BiB<sub>3</sub>S<sub>6</sub> (P6<sub>3</sub>/m) / DFT-HSE06 / calculated VBM–CBM gap 2.63 eV
Zn2V2O7 (P-1), no spin / r2SCAN+rVV10 / calculated VBM–CBM gap 2.87 eV
delafossite-type copper tantalum nitride / DFT-r2SCAN / calculated VBM–CBM gap 0.75 eV [experiment: optical gap 1.5 eV (powder, diffuse reflectance)]
Hg<sub>2</sub>InGa<sub>2</sub>AlS<sub>8</sub> (C2/m) / HSE06+D3 / calculated VBM–CBM gap 1.92 eV
anti-CdCl2-type cesium oxide / HSE06+D3 / calculated VBM–CBM gap 2.08 eV [experiment: band gap 2.0 eV (n-type)]
Ba<sub>3</sub>NdInO<sub>6</sub> (R-3c) / DFT-HSE06 (remark: 4f levels left out) / calculated VBM–CBM gap 3.90 eV
NaPtGa<sub>2</sub> (Pnma) / DFT-HSE06 / calculated VBM–CBM gap 0.00 eV
RhVO4 (P21) / r2SCANh / calculated VBM–CBM gap 1.32 eV
InBrCl<sub>2</sub> (Fddd) / DFT-HSE06 / calculated VBM–CBM gap 4.15 eV
BeZnAl2As2Te2 (P-421m) / DFT-HSE06 / calculated VBM–CBM gap 2.39 eV
K2Zn3Se4 (Ibam) / DFT-HSE06 / calculated VBM–CBM gap 2.94 eV [experiment: K2Zn3Se4 (P2/c): band gap 3.0 eV (powder, diffuse reflectance)]
Ba3SrTe2Se2 (Pm) / DFT-HSE06 / calculated VBM–CBM gap 2.39 eV
Hf<sub>2</sub>ZrNi<sub>2</sub> (C2/m) / DFT-r2SCAN / calculated VBM–CBM gap 0.00 eV
KScIr<sub>5</sub>Ge<sub>2</sub> (P4/mmm) / DFT-r2SCAN / calculated VBM–CBM gap 0.00 eV
K<sub>2</sub>ZrO<sub>2</sub>(O<sub>2</sub>) (Cmcm) / an optimally tuned hybrid with spin-orbit coupling / calculated VBM–CBM gap 5.96 eV
Cu<sub>2</sub>HgZn<sub>3</sub>Al<sub>2</sub>Te<sub>8</sub> (C2) / DFT-r2SCAN / calculated VBM–CBM gap 1.21 eV
La<sub>2</sub>Bi<sub>4</sub>O<sub>9</sub> (P1) / DFT-HSE06 / calculated VBM–CBM gap 3.29 eV
Na<sub>3</sub>AlTe<sub>3</sub> (Cmc2<sub>1</sub>) / r2SCAN+rVV10 / calculated VBM–CBM gap 2.52 eV
ordered ZrSe<sub>0.5</sub>S<sub>0.5</sub> (P4<sub>2</sub>/n) / DFT-r2SCAN / calculated VBM–CBM gap 0.00 eV
K2S (P-62m) / DFT-HSE06 / calculated VBM–CBM gap 3.13 eV
Mn<sub>2</sub>Rh<sub>3</sub>Bi (P4/nmm) / DFT-r2SCAN / calculated VBM–CBM gap 0.00 eV
N6H24Tl3Mg8RuF27 (P1) / DFT-HSE06 / calculated VBM–CBM gap 4.22 eV
Al<sub>2</sub>GeSiS<sub>6</sub> (Cc) / DFT-HSE06 / calculated VBM–CBM gap 3.56 eV
orthorhombic antiperovskite Ca<sub>3</sub>SiO (Pnma) / r2SCAN+rVV10 / calculated VBM–CBM gap 0.27 eV [experiment: band gap 0.87 eV (powder, diffuse reflectance)]